crystal  symmetry  case  theory  remark  result  lab value
C18H10Cl2N2O4  P21/c  at 6 GPa  MACE-MPA-0+D3(BJ) (machine-learned potential)  doubtful: it relaxed to a cell whose proportions differ from the given one's by over 8%  volume 9.0 Å³/atom  C18H10Cl2N2O4 (P21/c) at ambient pressure: volume 10.73 Å³/atom (305 K, diffraction)
Cd6SeTe5  P3m1, trigonal  -  hybrid DFT (HSE06)  -  computed smallest direct gap 1.266 eV  -
tetragonal silver gallium disulfide  -  -  hybrid DFT (HSE06)  doubtful: two programs disagree under PBEsol  lattice constant c 10.46 Å  a = 5.75, c = 10.29 Å (chalcopyrite, 298 K)
MgAgScSe3  Cm, monoclinic  -  rSCAN  doubtful  hole mass (harmonic mean over directions) 1.355 m_e  -
BaSr3O4  Pm-3m, cubic  -  hybrid DFT (HSE06)  -  density 5.286 g/cm³; mean distance to the nearest neighbour 2.632 Å; lattice constant a 5.264 Å; mean distance from the Ba site to its 6 nearest neighbours 2.632 Å  -
ScHf2NbO8  I-4m2, tetragonal  -  DFT (r2SCAN)  -  energy of formation -3.36 eV/atom  -
GaBN2  P3m1, trigonal  -2% biaxial strain parallel to (0001)  MVS  -  mean electron mass 0.39 m_e  -
Ir2AlIn  P-3m1, trigonal  -  DFT (r2SCAN)  doubtful  lattice constant c 10.95 Å  -
Sb2B2PAs3  Cm, monoclinic  -  DFT (r2SCAN)  -  density 5.118 g/cm³; mean distance to the nearest neighbour 2.168 Å; lattice constant a 12.31 Å; lattice constant b 3.358 Å; lattice constant c 8.615 Å; β of the conventional cell 108.5 °  -
MgCa  Pm-3m, cubic  -  DFT (LDA)  -  density of states within about 0.2 eV of the Fermi level 0.896 states/eV per atom; shear modulus (Hill average) 15.60 GPa; Young's modulus (Hill average) 39.61 GPa; elastic constant C11 37.20 GPa; elastic constant C12 24.40 GPa; elastic constant C44 27.88 GPa  -
MgSb2O6  P-421m  -  B1WC  -  computed band gap 1.60 eV  MgSb2O6 (P42/mnm): band gap 4.05 eV (powder, UV-vis diffuse reflectance)
Mn15Co  Cmmm, orthorhombic  -  SevenNet-0 (machine-learned potential)  doubtful  shear modulus (Hill average) 46.07 GPa; Young's modulus (Hill average) 130.3 GPa; Poisson's ratio (Hill average) 0.414; longitudinal speed of sound in a polycrystal 6.104 km/s; transverse speed of sound in a polycrystal 2.335 km/s; elastic Debye temperature 356.2 K  -